Crystal, Space group, Case, Functional, Result, experiment
KTlO₂ (potassium thallium oxide), "R3̄m, No. 166", -, r2SCAN+rVV10, formation energy per atom -1.2 eV per atom, -
Ba3Ga2Al2O9, C2, temperature: 1200, "PET-MAD, by classical dynamics at 300 K", coefficient of linear thermal expansion (CLTE) at 300 K from MD simulations using a universal machine-learning potential 8.3 ×10⁻⁶ K⁻¹, -
manganese(II) fluoride, "Fm3̄m, No. 225", -, DFT-PBE, mass per unit volume 4.32 g/cm³; formation energy with respect to competing phases 70 meV per atom; energy of cohesion 4.34 eV per atom, "MnF2 (P42/mnm): density = 3.98 g/cm³ (single crystal), cohesive energy = 294.8 kcal/mol"
kieserite-type FeSO₄·H₂O, -, -, r2SCAN+U, mass per unit volume 3.07 g/cm³; formation energy with respect to competing phases -21 meV per atom, "density = 3.08 g/cm³ (szomolnokite, from X-ray cell)"
potassium triborate, "P2₁2₁2₁, No. 19", -, r2SCAN+rVV10, mass per unit volume 2.49 g/cm³; energy of cohesion 6.37 eV per atom, -
RbFe₂F₆ (rubidium iron fluoride), "Pnma, No. 62", -, DFT-r2SCAN, mean atomic volume 15 A^3/atom, "volume = 14.78 Å³/atom (296 K, diffraction)"
Na₂RuNbO₆ (sodium ruthenium niobium oxide), "R3̄, No. 148", -, r2SCAN+rVV10, net magnetization 0.0 Bohr magnetons per atom, -
BaMnCl₅ (barium manganese chloride), "Pmmm, No. 47", -, r2SCAN+U, mean atomic volume 34 A^3/atom, -
V-Fe-Ni-Zn compound VFeNiZn, "F4̄3m, No. 216", "double counting: fixed, kelvin: 600", PBEsol+DMFT at 600 K with a fixed double counting, relative DMFT spectral weight of the magnetic ions at the poorer gap edge (taken as 0 for no gap or a gap set by a wide band) 0.0 %, -
TlTaB₂O₆, "P3̄, No. 147", -, DFT-r2SCAN, net magnetization 0.0 Bohr magnetons per atom, -
LiCa2Tl, Fm-3m, compare: elements, DFT-PBEsol, PBEsol band gap 0.00 eV, -
Ba-Rh-Zn-In compound Ba₃Rh₉Zn₂In₄, "Cmmm, No. 65", -, DFT-r2SCAN, mean atomic volume 20 A^3/atom, -
LiMn₂Zn₂P₃ (lithium manganese zinc phosphide), "P3m1, No. 156", -, r2SCAN+rVV10, mass per unit volume 4.12 g/cm³; formation energy with respect to competing phases 62 meV per atom; energy of cohesion 3.30 eV per atom, -
LaFeSi (lanthanum iron silicide), "P4/nmm, No. 129", -, DFT-r2SCAN, net magnetization 0.0 Bohr magnetons per atom, -
PH₃Cl₃Br, "Cm, No. 8", -, r2SCAN+D3, formation energy per atom -0.4 eV per atom, -
Na2ThS3, Immm, -, HSEsol, formation energy per atom -1.8 eV per atom, -